Q: What does vdW-DF3-opt2 give for CaMg2Bi2 [P-3m1] (+1.5% equibiaxial strain in (0001))?
A: The atomic volume is 30.3 Å^3/atom.
Measurements on unstrained CaMg2Bi2 (P-3m1) find a volume of 29.57 Å³/atom (173 K, diffraction).

Task: estimate the mBEEF result for Y3Hg2Ga [P4/mmm].
Answer: atomic volume 24.7 Å^3/atom

Q: What does LAK give for MoMn2Al [Fm-3m] (-1.5% equibiaxial strain in (001)) (remark: doubtful)?
A: The atomic volume is 15.2 Å^3/atom.

Q: What does PET-OMat-S (machine-learned potential) give for SrMgAgSn2 [I-4m2]?
A: The atomic volume is 27.1 Å^3/atom.